With evGW0@r2SCAN, we obtain for aluminum niobate in P2/c (+2% biaxial strain in the (100) plane, other dimensions held) a calculated E<sub>g</sub>^dir of 5.246 eV. With LDA (VWN), we obtain for RbBrF2 in P63/mmc a calculated E<sub>g</sub>^dir of 2.727 eV. With DFT-r2SCAN, we obtain for B<sub>2</sub>CaGeO<sub>6</sub> in R-3 a calculated E<sub>g</sub>^dir of 5.743 eV. Calculations on HgZnS2 in Pna21 (-1% biaxial strain in the (001) plane) with DD-r2SCANH yield a calculated E<sub>g</sub>^dir of 1.979 eV. Calculations on SnPtS2Se2 in P3m1 with HISS yield a calculated E<sub>g</sub>^dir of 2.054 eV. With DFT-HSE06, we obtain for BBaFMgO<sub>3</sub> in P-6 a calculated E<sub>g</sub>^dir of 6.901 eV. With DFT-PBEsol, we obtain for SrIn2PbCl6 in R3 a calculated E<sub>g</sub>^dir of 3.197 eV. With DFT-r2SCAN, we obtain for Y<sub>2</sub>ScInN<sub>4</sub> (yttrium scandium indium nitride) in P4mm a calculated E<sub>g</sub>^dir of 0.852 eV. With evGW0@r2SCAN, we obtain for 2H-silicon carbide a calculated E<sub>g</sub>^dir of 5.256 eV. When SiC (3C, F-43m) is measured, the smallest direct gap is 5.8 eV (X5v-X1c critical point transition, assigned with band calculation, reflectivity). Calculations on SnC in P63mc with DFT-HSE06 yield a calculated E<sub>g</sub>^dir of 1.698 eV. Calculations on B<sub>2</sub>Se<sub>4</sub>Sr in Cccm with DFT-HSE06 yield a calculated E<sub>g</sub>^dir of 2.646 eV. Calculations on IrPS in Pmn2<sub>1</sub> with MS2 yield a calculated E<sub>g</sub>^dir of 1.914 eV. Calculations on CdSeTe<sub>3</sub>Zn<sub>3</sub> in Amm2 (+0.5% biaxial strain in the (010) plane) with PBEsol+D3 yield a calculated E<sub>g</sub>^dir of 0.712 eV. Calculations on Mg<sub>2</sub>HfTiO<sub>6</sub> (magnesium hafnium titanium oxide) in R3 (+0.75% uniaxial strain along [0001]) with DFT-HSE06 yield a calculated E<sub>g</sub>^dir of 5.493 eV. With DFT-HSE06, we obtain for Mg<sub>3</sub>HgZn<sub>4</sub>Se<sub>8</sub> (magnesium mercury zinc selenide) in P3m1 a calculated E<sub>g</sub>^dir of 1.535 eV and a hole conductivity effective mass (directional harmonic mean) of 0.433 m₀. Calculations on AlN in F-43m (-1% uniaxial strain along [111]) with DFT-HSE06 yield a calculated E<sub>g</sub>^dir of 5.569 eV. Experiment gives AlN (F-43m) a smallest direct gap of 5.93 eV (film, spectroscopic ellipsometry). Calculations on Cu<sub>2</sub>S<sub>2</sub>Se<sub>2</sub>SiZn in Fmm2 (at 2 GPa) with MVS yield a calculated E<sub>g</sub>^dir of 1.831 eV. Calculations on SiGe5 in Imm2 with DFT-HSE06 yield a calculated E<sub>g</sub>^dir of 1.264 eV. With TM, we obtain for AlB<sub>4</sub>N<sub>5</sub> in I-4m2 a calculated E<sub>g</sub>^dir of 3.666 eV. Calculations on SrPtH<sub>4</sub> (strontium platinum hydride) in Immm (on the lattice of CaPtH4) with DFT-PBEsol yield a calculated E<sub>g</sub>^dir of 1.531 eV. Calculations on MgZnO2 in P63mc (at 6 GPa) with DFT-PBEsol yield a calculated E<sub>g</sub>^dir of 1.758 eV. Measurements on MgZnO2 (alloy, P63mc) find a band gap of 4.5 eV (film). Calculations on TaMnCoAl intermetallic in F-43m (at 3 GPa) with evGW0@r2SCAN yield a calculated E<sub>g</sub>^dir of 0.394 eV. With DFT-r2SCAN, we obtain for Cd3Zn4S6Se in R3m a calculated E<sub>g</sub>^dir of 1.659 eV. With HSE03, we obtain for AgBi3O6 in P2/m a calculated E<sub>g</sub>^dir of 1.488 eV. With DD-RSH-CAM, we obtain for Cs<sub>3</sub>TaS<sub>4</sub> (cesium tantalum sulfide) in I-43m a calculated E<sub>g</sub>^dir of 4.952 eV. With DFT (LDA), we obtain for In<sub>2</sub>CH<sub>2</sub> in P-3m1 a calculated E<sub>g</sub>^dir of 1.046 eV. With DFT-HSE06, we obtain for AuCuGeSe<sub>4</sub>Zn in I-4 a calculated E<sub>g</sub>^dir of 0.708 eV and a hole conductivity effective mass (directional harmonic mean) of 0.190 m₀. With B3PW91, we obtain for C<sub>3</sub>Si<sub>2</sub>Ti in P3m1 (-3% uniaxial strain along [0001]) a calculated E<sub>g</sub>^dir of 2.574 eV. With HSEsol, we obtain for CuH<sub>2</sub>N in P-42<sub>1</sub>m a calculated E<sub>g</sub>^dir of 1.521 eV. With DFT-HSE06, we obtain for CuAu-I AlAs<sub>2</sub>Ga a calculated E<sub>g</sub>^dir of 1.954 eV. Calculations on ScPOTeSe2 in P1 (on the lattice of AlPOTeSe2) with DD-RSH-CAM yield a calculated E<sub>g</sub>^dir of 2.187 eV. With HSE06+D3(BJ), we obtain for SrMgAsI in R-3m a calculated E<sub>g</sub>^dir of 2.990 eV and a hole conductivity effective mass (directional harmonic mean) of 0.505 m₀.